| Formula | Space group | System | Method | Result | experiment |
|---|---|---|---|---|---|
| AuAgCl6 | R-3 | -1% biaxial strain in the (0001) plane | N12 | frequency of the lowest Γ-point optical mode (negative values denote imaginary frequencies) 71.17 cm^-1 | - |
| ScIrCoAl | F-43m, no. 216 | - | PET-OMat-S (machine-learned potential) | frequency of the lowest Γ-point optical mode (negative values denote imaginary frequencies) 177.3 cm^-1 | - |
| BaMn2Bi2 | I4/mmm, no. 139 | at 0.5 gigapascals | MACE-MPA-0 (machine-learned potential) | frequency of the lowest Γ-point optical mode (negative values denote imaginary frequencies) 42.05 cm^-1 | - |
| NbAu2 | P6/mmm, no. 191 | at 12 gigapascals | PET-OMAD-S (machine-learned potential) | frequency of the lowest Γ-point optical mode (negative values denote imaginary frequencies) 47.53 cm^-1 | - |
| Ti3Cu4 | I4/mmm | - | MACE-MPA-0 (machine-learned potential) | frequency of the lowest Γ-point optical mode (negative values denote imaginary frequencies) 107.1 cm^-1 | - |
| Sr2P2O7 | C2/m | - | r²SCAN | frequency of the lowest Γ-point optical mode (negative values denote imaginary frequencies) 51.61 cm^-1; relative permittivity εr (electronic contribution, averaged over directions) 2.567; orientationally averaged refractive index in the long-wavelength limit 1.602 | - |
| HfTiO4 | I41md, no. 109 | - | PBEsol | frequency of the lowest Γ-point optical mode (negative values denote imaginary frequencies) 63.81 cm^-1 | - |
| Hf2RhGa | P4/mmm | - | PBEsol | frequency of the lowest Γ-point optical mode (negative values denote imaginary frequencies) 87.42 cm^-1 | - |
| WCu3Al4 | Cmmm, no. 65 | - | PBEsol | frequency of the lowest Γ-point optical mode (negative values denote imaginary frequencies) 93.95 cm^-1 | - |
| Nb4Rh4Ga2BiSb | I-4, no. 82 | in the unit cell of Nb4Co4Ga2BiSb | HSEsol | frequency of the lowest Γ-point optical mode (negative values denote imaginary frequencies) 119.9 cm^-1 | - |
| L21 Co2FeAl | - | (001) biaxial strain, ε∥ = -3%, ε⊥ = 0 | HISS | frequency of the lowest Γ-point optical mode (negative values denote imaginary frequencies) 250.3 cm^-1 | - |
| LaLuCu2O2Se2 | P4mm, no. 99 | (100) biaxial strain, ε = +1% | r²SCAN+D4 | frequency of the lowest Γ-point optical mode (negative values denote imaginary frequencies) 46.12 cm^-1; relative permittivity εr (electronic contribution, averaged over directions) 7.302; orientationally averaged refractive index in the long-wavelength limit 2.702 | - |
| InGa3PSb2As | Pmm2, no. 25 | uniaxial strain ∥ [001]: -2% | LDA | frequency of the lowest Γ-point optical mode (negative values denote imaginary frequencies) 53.38 cm^-1 | - |
| In2Ga2BSb5 | I-4m2, no. 119 | - | PBEsol | frequency of the lowest Γ-point optical mode (negative values denote imaginary frequencies) 32.86 cm^-1 | - |
| 2H-CuAlO2 | P63/mmc, no. 194 | (11-20) biaxial strain, ε = -1.2% | PBEsol | frequency of the lowest Γ-point optical mode (negative values denote imaginary frequencies) 67.75 cm^-1; relative permittivity εr (electronic contribution, averaged over directions) 5.742; orientationally averaged refractive index in the long-wavelength limit 2.396 | unstrained CuAlO2 (R-3m): electronic permittivity = 3.6 (single crystal, along c, refractive index from interference fringes) |
| BaLaNO | R3m, no. 160 | (10-10) biaxial strain, ε∥ = +1.5%, ε⊥ = 0 | r²SCAN | frequency of the lowest Γ-point optical mode (negative values denote imaginary frequencies) 51.88 cm^-1 | - |
| Li2MgCdN2 | R3m, no. 160 | - | PET-OMat-S (machine-learned potential) | frequency of the lowest Γ-point optical mode (negative values denote imaginary frequencies) 156.8 cm^-1 | - |
| CoAuCu | P3m1, no. 156 | (11-20) biaxial strain, ε = +3% | MACE-MPA-0 (machine-learned potential) | frequency of the lowest Γ-point optical mode (negative values denote imaginary frequencies) 56.00 cm^-1 | - |
| Sr2NbO4 | I4/mmm, no. 139 | uniaxial strain ∥ [110]: +2% | r²SCAN | frequency of the lowest Γ-point optical mode (negative values denote imaginary frequencies) 80.49 cm^-1 | - |
| Zn4Hg3S6Se | R3m, no. 160 | at 1 gigapascals | PET-OMat-S (machine-learned potential) | frequency of the lowest Γ-point optical mode (negative values denote imaginary frequencies) 14.38 cm^-1 | - |
| TiPdIn | P63/mmc, no. 194 | - | MACE-MPA-0 (machine-learned potential) | frequency of the lowest Γ-point optical mode (negative values denote imaginary frequencies) 22.88 cm^-1 | - |
| LaBi2O4Br | P4/mmm, no. 123 | uniaxial strain ∥ [100]: -0.8% | r²SCAN+D3(BJ)-ATM | frequency of the lowest Γ-point optical mode (negative values denote imaginary frequencies) 54.02 cm^-1; relative permittivity εr (electronic contribution, averaged over directions) 5.498; orientationally averaged refractive index in the long-wavelength limit 2.345 | - |
| Li2HfCl6 | P-31m | - | HSE06+D3 | frequency of the lowest Γ-point optical mode (negative values denote imaginary frequencies) 86.30 cm^-1 | - |
| Sc2SnN | Immm | - | HSE06 | frequency of the lowest Γ-point optical mode (negative values denote imaginary frequencies) -50.65 cm^-1 | - |
| AgAl2O3Br | Cm | - | r²SCAN | frequency of the lowest Γ-point optical mode (negative values denote imaginary frequencies) 37.20 cm^-1 | - |
| InGaSb2 | Pmc21, no. 26 | - | PBEsol | frequency of the lowest Γ-point optical mode (negative values denote imaginary frequencies) 29.49 cm^-1; average lattice thermal conductivity at room temperature 9.659 W m⁻¹ K⁻¹; isotopically pure lattice thermal conductivity κ_pure at room temperature, averaged over x, y and z 9.718 W m⁻¹ K⁻¹ | Ga0.5In0.5Sb (alloy, F-43m): thermal conductivity = 0.053 W/(cm K), or 5.3 W/(m K) (polycrystal, 300 K) |
| Ga | R-3m, no. 166 | - | r²SCAN | frequency of the lowest Γ-point optical mode (negative values denote imaginary frequencies) 46.98 cm^-1 | - |
| Sr2Ca2Bi2S | I4/mmm, no. 139 | uniaxial strain ∥ [001]: -4.5% | PBEsol | frequency of the lowest Γ-point optical mode (negative values denote imaginary frequencies) 35.19 cm^-1 | - |
| Mg2Ti3Ag | P4/mmm | - | PET-OMat-S (machine-learned potential) | frequency of the lowest Γ-point optical mode (negative values denote imaginary frequencies) 106.5 cm^-1 | - |
| Ta2WO8 | Cm | - | HISS | frequency of the lowest Γ-point optical mode (negative values denote imaginary frequencies) -225.3 cm^-1 | - |
| K3VSe4 | I-43m, no. 217 | - | LDA | frequency of the lowest Γ-point optical mode (negative values denote imaginary frequencies) 64.26 cm^-1 | - |
| TaMo3Ni2 | Fmm2 | - | SevenNet-l3i5 (machine-learned potential) | frequency of the lowest Γ-point optical mode (negative values denote imaginary frequencies) 67.24 cm^-1 | - |